Computed values

formula; symmetry; system; theory; remark; theoretical E_gap [eV]; observed
RbBi2; Fd-3m; -; r2SCAN meta-GGA; -; 0.0; band gap = 0 eV (a metal, no gap)
Cs3RbIr2Cl2Br10; Pmm2; at 8 gigapascals; HSE06 hybrid DFT; doubtful: the run may have ended in a false, metastable or unconverged electronic or spin state; 0.0; -
SiC; P63/mmc; -; HSEsol; -; 1.6; SiC (4H, P63mc): band gap = 3.26 eV (below 5 K)
C42H24N16Te2; P-1; -; HSE06+D3(BJ); doubtful: the cell isn't fully relaxed; 0.1; -
AgAlS2; Amm2; -; HSE06 hybrid DFT; -; 0.8; AgAlS2 (I-42d): band gap = 3.13 eV (single crystal, room-temperature gap)
Na3PS4; Pmn21; -; M06; -; 4.5; Na3PS4 (P-421c): band gap = 4.05 eV (powder, UV-vis diffuse reflectance)
Ag3Mn3VTe8; R-3m; -; HSE06 hybrid DFT; -; 0.0; -
HfNbS3Te; P3m1; uniaxial strain ε = +0.75% along [1-100]; HSE06 hybrid DFT; -; 0.0; -
La2Y2O4I3Br; I4mm; on the lattice of La2Bi2O4I3Br; HSE06+D3; -; 4.7; -
ZrCoSi; Pnma; ε_biax = +2.4% in the (010) plane, all other strains zero; HSE06 hybrid DFT; -; 0.0; -
Co7Ir; P-6m2; -; DFT (PBEsol); -; 0.0; -
Sb2O2Se; Immm; -; PBEsol+D3(BJ); -; 0.0; -
Mg2CdI6; C2/m; -; HSE06+D3; -; 3.5; -
SiSSe; P2; lattice fixed to that of GeSSe; SOGGA; -; 0.5; -
CaMgHg2Zn3S7; Cm; at 1 gigapascals; HSE06 hybrid DFT; -; 2.4; -
Hf2TiSe6; C2/m; -; r2SCAN+D3(BJ); -; 0.2; -
ZrCo2Ge3; I4/mmm; -2% biaxial strain in the (001) plane; DFT (PBEsol); -; 0.0; -
MgZnHg2Te4; I-42m; biaxial ε∥ = +2%, (001) plane; DFT (PBEsol); -; 0.3; -
Co3NiIn12; Amm2; at 1.5 GPa; r2SCAN meta-GGA; -; 0.0; -
W2MoSe6; P-6m2; at 2 GPa; DD-RSH-CAM; -; 1.3; -
Na2SnBrI3; I4mm; at 6 gigapascals; GW (G0W0@r2SCAN); -; 0.6; -
Ta2ReS4Se2; P3m1; -; LDA (VWN); -; 0.0; -
Zn3S2Se; R3m; -; HSE06 hybrid DFT; -; 2.8; -
MgHgTe2; Aem2; -; DFT-LDA; -; 0.8; -
AuPbBi; P3m1; -; SCAN; -; 0.0; -
CuAgSb2O4; Pmn21; -; PBEsol+U; -; 0.4; -
AsCl5; P21/c; on the lattice of SbCl5; r2SCAN+D3(BJ); -; 1.5; -
Ba2Mn2Rh2As3P; C2; at 4.5 gigapascals; r2SCAN+rVV10; -; 0.0; -
C5H5F3GaN; P21/c; -; DD-RSH-CAM; -; 6.5; -
Ti2InN; R3m; -; vdW-DF2; -; 0.0; Ti2InN (Cr2AlC type, P63/mmc): band gap = 0 eV (a metal, no gap)
Ag3AuIn8; P422; -; DFT-LDA; -; 0.0; -
Mn2V3GaS8; R-3m; -; HSE06 hybrid DFT; "not the ground state; doubtful"; 1.2; -